{"compound": "trigonal RbLa2Te3", "space_group": "P-3m1", "method": "r2SCAN", "shear modulus [GPa]": 18, "Young's modulus [GPa]": 46}
{"compound": "K3BiSe3", "space_group": "P213", "method": "r²SCAN+rVV10", "shear modulus [GPa]": 10, "Young's modulus [GPa]": 25}
{"compound": "monoclinic Cs2BiInS4", "space_group": "P2/c", "method": "r²SCAN+rVV10", "shear modulus [GPa]": 23, "Young's modulus [GPa]": 60}
{"compound": "tetragonal Cd2Si3Se8", "space_group": "P-4", "method": "r2SCAN", "shear modulus [GPa]": 16, "Young's modulus [GPa]": 40}
{"compound": "HfB2O5", "space_group": "P21/c", "method": "PBEsol", "shear modulus [GPa]": 142, "Young's modulus [GPa]": 353}
{"compound": "orthorhombic InAl2Sb3", "space_group": "Imm2", "method": "r²SCAN+rVV10", "shear modulus [GPa]": 29, "Young's modulus [GPa]": 73}
{"compound": "cubic CdSe", "space_group": "Pa-3", "experiment": "CdSe (P63mc): shear modulus = 15.29 GPa (polycrystal, 295 K, from pulse-echo speeds of sound), Young's modulus = 42.17 GPa (polycrystal, 295 K, from pulse-echo speeds of sound)", "method": "r²SCAN+rVV10", "shear modulus [GPa]": 18, "Young's modulus [GPa]": 49}
{"compound": "CsCl-type ScCu", "method": "r2SCAN", "shear modulus [GPa]": 45, "Young's modulus [GPa]": 116}
{"compound": "monoclinic Ca2Ir2Sn", "space_group": "C2/c", "method": "PBEsol", "shear modulus [GPa]": 38, "Young's modulus [GPa]": 99}
{"compound": "tetragonal Zr4MoC5", "space_group": "I4/m", "method": "r2SCAN", "shear modulus [GPa]": 180, "Young's modulus [GPa]": 437}
{"compound": "Sr16Co7PdMo8O48", "space_group": "P-1", "method": "r²SCAN+U", "shear modulus [GPa]": 61, "Young's modulus [GPa]": 159}
{"compound": "orthorhombic CdGaBr3", "space_group": "Pnma", "method": "r²SCAN+rVV10", "shear modulus [GPa]": 10, "Young's modulus [GPa]": 24}